DFT results

Ba2Si3C (R32) | rSCAN (remark: doubtful: it includes the strain energy of another functional's geometry) | energy of formation -0.03 eV/atom
BiHgMg (F-43m) | DFT-PBEsol | energy of formation -0.04 eV/atom
NiCd4O5 (R-3m) | PBE+U | energy of formation -1.30 eV/atom
Zn2As2O7 (C2/m) | DFT-PBEsol (remark: doubtful: it includes the strain energy of another functional's geometry) | energy of formation -1.29 eV/atom
Nb2TaN3 (Cm) | DFT-r2SCAN | energy of formation -1.37 eV/atom
TiSiO4 (C2) | DFT-PBE | energy of formation -2.91 eV/atom
AlAuY (F-43m) | DFT-PBE | energy of formation -0.61 eV/atom
TaWO4 (Cmmm) | revPBE | energy of formation -2.07 eV/atom
ZrHf2SiO8 (I-4m2) | DFT-PBEsol | energy of formation -3.27 eV/atom
HGaO2 (P213) | DFT-r2SCAN | energy of formation -1.63 eV/atom; vs lab value: HGaO2 (Pnma): formation enthalpy -705.1 kJ/mol (powder, from solubility measurements and heat-capacity entropy)
SnCuAu2 (P21/m) | PET-MAD-S 1.6 (machine-learned potential) | energy of formation 0.01 eV/atom
CaAuBi (F-43m) | PET-MAD-S 1.6 (machine-learned potential) | energy of formation -0.81 eV/atom
V2BiKO7 (Pmc21) | PBE+U | energy of formation -2.20 eV/atom
Ir2TlGe2 (P-3m1) | optB86b-vdW (remark: doubtful: it includes the strain energy of another functional's geometry) | energy of formation 0.11 eV/atom
FeNa6B4O10 (P-1) | PBE+U | energy of formation -2.40 eV/atom
Mn3Co2Pt5 (P2/m) | SevenNet-l3i5 (machine-learned potential) | energy of formation -0.25 eV/atom
CuCoSeTe, sheet | DFT-PBE (remark: doubtful) | energy of formation -0.04 eV/atom
Nb3SnS8 (Imm2) | PBE+D3(BJ) | energy of formation -0.88 eV/atom
Al5P3As2 (R3m) | vdW-DF-C09 | energy of formation -0.54 eV/atom
PbTiO2Te (Pmm2) | DFT-PBE (remark: doubtful: it includes the strain energy of another functional's geometry) | energy of formation -1.48 eV/atom
In3ScO6 (R32), R32 order with 50% unlike pairs | DFT-PBE | energy of formation -2.03 eV/atom
Al2PdNi (P21/m) | SevenNet-0 (machine-learned potential) | energy of formation -0.77 eV/atom
AgNb (Cmmm) | PBE+rVV10L | energy of formation 0.25 eV/atom
Ta2LiCsO6 (Pmm2) | DFT-PBE | energy of formation -2.66 eV/atom